crystal; space group; system; method; remark; result; measured
BiSbSeTe2; C2/m; sheet, 1 layer; HSE06@PBE; -; ionisation energy 5.24 eV; -
Rb2HfI3Cl3; Fmm2; -; PBE; doubtful; harmonic mean of the directional hole effective masses 0.790 m₀; -
SnGe₂Se₂Te; P3m1; (112̄0)-oriented surface, 6.2 Å thick film; HSEsol; -; calculated lowest direct bandgap 1.308 eV; -
Sb₂Te₃ (antimony telluride); -; sheet; PBEsol; -; ionisation energy 4.94 eV; -
Mg4CoO5; R-3m; N substituting for O (site 1 of 3), 20% N; LDA; doubtful: the average over energy may be far from the value at the Fermi level itself, and can even change the other way; density of states within about 0.4 eV of the Fermi energy 0.019 states/eV per atom; -
rock-salt titanium carbide; Fm3̄m; P dopant on a C site, 1 of 16 replaced; AM05; -; density of states within about 0.4 eV of the Fermi energy 0.187 states/eV per atom; -
Ti2GeSi3; C2; (100) surface, 6.3 Å film; PBEsol; -; "mean nearest-neighbor separation 2.542 Å; extent of the slab's atomic coordinates along the surface normal 4.440 Å; minimum interatomic distance 2.504 Å"; -
alpha-rubidium tetrafluoroaluminate; P4/mbm; -; PBE; -; "a-axis length 5.215 Å; lattice constant c 6.415 Å"; a = 5.138, c = 6.291 Å (diffraction)
SrCu₂O₂; I4₁/amd; N dopant on an O site, 12.5% N-doped; HSEsol; -; "calculated maximum bandgap in the neighbourhood of the Fermi energy 1.633 eV; calculated highest occupied to lowest unoccupied eigenvalue gap 1.066 eV; net spin magnetic moment per cell 1 μB; highest spin moment of any atom 0.397 μB"; undoped SrCu2O2 (tetragonal, I41/amd): optical gap = 3.3 eV (direct, approximate)
CsSnICl₂; P4/mmm; -; WC; doubtful: it includes the strain energy of another functional's geometry; formation energy -1.34 eV/atom; -
IrSi (iridium monosilicide); P2₁3; (001)-oriented surface, 9.5 Å thick film; r2SCAN; -; work function Φ 4.70 eV; IrSi (Pnma): work function = 5.08 eV (photoemission in UHV)
marcasite-type ruthenium diphosphide; -; Ge dopant on a P site, 6.25% Ge-doped; r2SCAN; -; "calculated maximum bandgap in the neighbourhood of the Fermi energy 0.326 eV; calculated highest occupied to lowest unoccupied eigenvalue gap 0.000 eV"; undoped RuP2 (Pnnm): optical gap = 1.0 eV (ceramic, 298 K, approximate, sintered, diffuse reflectance)
ScAl3N4; P3m1; Cd substituting for Al (site 1 of 3), 1 in 12; PBEsol; -; "a-axis length 3.220 Å; lattice constant c 10.40 Å; average bond length at the dopant site (4 nearest neighbors) 2.179 Å; volume change per atom 2.808 %"; -
MoGeSi; I4mm; -; PBEsol; without LO-TO splitting; top zone-centre optical mode 365 1/cm; -
AuCu₄; R3̄m; (101̄1)-oriented surface, 4.6 Å thick film; vdW-DF-C09; doubtful: it includes the strain energy of another functional's geometry; surface formation energy 2.01 J m-2; Cu0.8Au0.2 (alloy): mean surface energy = 1.16 J/m² (1123 K)
C14 Mg₂Y; P6₃/mmc; neutral Y vacancy, periodic cell with 36 atoms; PBE; -; density of states within about 0.4 eV of the Fermi energy 1.004 states/eV per atom; -
GaAlAsSb; R3m; neutral Ga on the Al site, periodic cell with 28 atoms; PBE; -; "avg. 1NN radial relaxation around the defect (+ outward, − inward) 0.011 Å; max. displacement of host atoms 0.019 Å"; -
A15 trichromium silicide; -; Nb dopant on a Cr site, 8.33% Nb-doped; PBE; -; density of states within about 0.4 eV of the Fermi energy 0.658 states/eV per atom; -
Sc₃CoC₄; Immm; (010)-oriented surface, 10.7 Å thick film; PBEsol; -; work function Φ 3.95 eV; -
Si5C2Ge3; Cm; neutral C vacancy (site 1 of 2), 30-atom cell, from the pure elements; PBEsol; -; formation enthalpy 0.78 eV; -
Sr2ZnMoO6; I4/m; -; r2SCAN; -; "a-axis length 5.562 Å; lattice constant c 8.019 Å"; a = 5.587, c = 7.986 Å (diffraction)
CaCu5-type SrCu₅; -; -; PBEsol; -; density of states within about 0.4 eV of the Fermi energy 0.417 states/eV per atom; -
Si₃C₅; Cm; sheet, 1 ML; LDA; doubtful; ionisation energy 5.15 eV; -
tetragonal thallium indium ditelluride; I4/mcm; -; PBEsol; -; mean atomic volume 31.2 A^3/atom; volume = 32.28 Å³/atom (diffraction)